DFT results

With PET-OMat-S (machine-learned potential), we obtain for N substituting for C (site 3 of 10) in TiSiC2 in Cm (1 in 20) an energy of substitution of -3.06 eV.

Calculations on the (111) facet of body-centered cubic Mo (5.4 Å film) with GGA-PBE yield an electronic DOS in a window of about ±0.2 eV centered on the Fermi energy of 1.275 states/eV per atom.

Calculations on the (001) facet of rock-salt TiC in Fm$\bar{3}$m (6.4 Å film) with GGA-PBEsol yield a work function Φ of 4.54 eV. Experiment gives it a work function of 3.8 eV ((001) face, experiment quoted from Oshima et al.).

Calculations on the (11$\bar{2}$0) facet of ordered Ga$_{0.8}$Al$_{0.2}$P$_{0.4}$As$_{0.6}$ in R3m (3.9 Å film) with PET-OMat-S+D3(BJ) (machine-learned potential) yield a specific surface energy of 0.75 J m-2.

Calculations on Hf$_{2}$SnS$_{2}$Se$_{4}$ in Cm with AM05 yield a calculated band-gap energy of 0.42 eV.

With GGA-PBE, we obtain for the (11$\bar{2}$0) facet of ordered PbS$_{0.8}$Se$_{0.2}$ in R$\bar{3}$m (6.4 Å film) a specific surface energy of 0.51 J m-2.

Calculations on $\mathrm{Sn_{In}}$ in Hf$_{3}$InN$_{4}$ in Pm$\bar{3}$m (1 in 4) with GGA-PBEsol yield an electronic DOS in a window of about ±0.4 eV centered on the Fermi energy of 0.283 states/eV per atom.

With GGA-PBEsol, we obtain for a neutral Ga-on-Al antisite (site 2 of 3) in GaAlN2 in Cm (36-atom cell, from the pure elements) a formation energy of 1.78 eV.

Calculations on the (10$\bar{1}$1) facet of TiO$_{2}$ in P3$_{2}$21 (7.8 Å film) with HSE06 hybrid DFT yield a calculated band-gap energy of 5.07 eV. Experimentally, bulk TiO2 (phase not stated) has a band gap of 3.2 eV (pure).

Calculations on the (010) facet of Na$_{2}$CdSnSe$_{4}$ in C2/m (6.0 Å film) with revPBE yield an electron affinity of 3.66 eV.

With GGA-PBEsol, we obtain for a neutral P interstitial in ScAlPAs in Pmn21 (32-atom cell, from the pure elements) a formation energy of 0.88 eV.

With HSE06@PBE, we obtain for the (110) surface of Cs2PdPt2Se4 in Fmmm (5.7 Å film) (remark: doubtful: the cells may differ in a second way, such as a distortion that only some of them made, so their differences needn't come from the stated change) an ionization potential (IP) of 4.14 eV.

Calculations on the (100) facet of TiRuO$_{4}$ in Cmmm (9.7 Å film) with CHGNet 0.3.0 (machine-learned potential) yield a specific surface energy of 0.63 J m-2.

With GGA-PBEsol, we obtain for a neutral Fe vacancy in NaFeAs in P4/nmm (24-atom cell) a mean outward NN displacement Δr around the defect of -0.091 Å and a largest displacement magnitude among host-lattice atoms of 0.130 Å.

Calculations on the (0001) facet of Ti$_{3}$S$_{4}$ in P6$_{3}$/m (5.0 Å film) with GGA-PBE yield an electronic DOS in a window of about ±0.2 eV centered on the Fermi energy of 0.870 states/eV per atom.

Calculations on $\mathrm{Cl_{S}}$ (site 2 of 3) in ordered PtS$_{1.5}$Te$_{0.5}$ in P3m1 (1 in 12) with PBE+D3(BJ) yield a unit-cell edge length a of 3.702 Å, a unit-cell edge length c of 9.621 Å, a mean dopant–neighbour distance over the 3 closest atoms of 2.614 Å and a change in cell volume per atom of 2.244 %.

With GGA-PBEsol, we obtain for the (100) facet of CoNi$_{2}$Si$_{6}$ in I4/mmm (5.7 Å film) a work function Φ of 5.04 eV.

With GGA-PBEsol, we obtain for Ti2GaAl in Pmmm a lowest zone-centre optic mode frequency (negative when imaginary) of 148.2 1/cm.

With GGA-PBE, we obtain for zinc-blende BeS an average high-frequency dielectric constant of 5.245, a static refractive index n(0) averaged over directions of 2.290 and an optical birefringence (extraordinary minus ordinary) of 0.000.

Calculations on the (100) facet of ordered GaP$_{0.6}$As$_{0.4}$ in I$\bar{4}$m2 (7.9 Å film) with r2SCAN meta-GGA yield an electron affinity of 4.00 eV.

With GGA-PBEsol, we obtain for a two-dimensional (2D) nanosheet of ordered Hf$_{0.5}$Zr$_{0.5}$Se$_{2}$ in C2/m (2 layers) (remark: doubtful) an electron band mass of 0.32 m₀.

Calculations on the (11$\bar{2}$0) facet of MoP in P$\bar{6}$m2 (6.5 Å film) with DFT-LDA (remark: doubtful: it includes the strain energy of another functional's geometry) yield a specific surface energy of 2.83 J m-2.

With r2SCAN meta-GGA, we obtain for a neutral N vacancy (next to 3 In and 3 Y) in YSc2InN4 in R3m (32-atom cell, from the pure elements) a formation energy of 2.62 eV.

With r2SCAN meta-GGA, we obtain for rock-salt YN in Fm-3m a max. Γ phonon freq. (computed cell) of 455.3 1/cm.

With r2SCAN meta-GGA, we obtain for the (101) facet of TiSb$_{2}$ in I4/mcm (8.7 Å film) a calculated band-gap energy of 0.00 eV.

Calculations on the (010) facet of HfTiNbN$_{3}$ in Imm2 (4.4 Å film) with GGA-PBEsol yield a work function Φ of 2.84 eV.

With GGA-PBEsol, we obtain for K$_{3}$Au$_{3}$Sb$_{2}$ in R$\bar{3}$m a ΔE$_{f}$ of -0.42 eV atom⁻¹.

Calculations on the (100) facet of GaPO$_{4}$ in I$\bar{4}$ (7.4 Å film) with PBE0@PBE yield an electron affinity of 4.47 eV.

With GGA-PBE, we obtain for neutral $\mathrm{V_{F}}$ in rutile MgF$_{2}$ (24-atom cell, F-rich) a formation energy of 6.83 eV.

Calculations on the (11$\bar{2}$0) facet of ordered NaLiTe$_{0.5}$Se$_{0.5}$ in R3m (9.4 Å film) with GGA-PBEsol yield an ionization potential (IP) of 4.47 eV.

With r2SCAN meta-GGA, we obtain for a neutral Ca vacancy in Ca6BiSiN2 in Fm-3m (40-atom cell, from the pure elements) a formation energy of 4.20 eV.

Calculations on Fe substituting for Ni (site 1 of 3) in RuNi6Al7 in P4/mmm (8.33% Fe) with GGA-PBE yield a unit-cell edge length a of 2.939 Å, a unit-cell edge length c of 20.00 Å, a mean dopant–neighbour distance over the 14 closest atoms of 2.678 Å and a change in cell volume per atom of -0.099 %.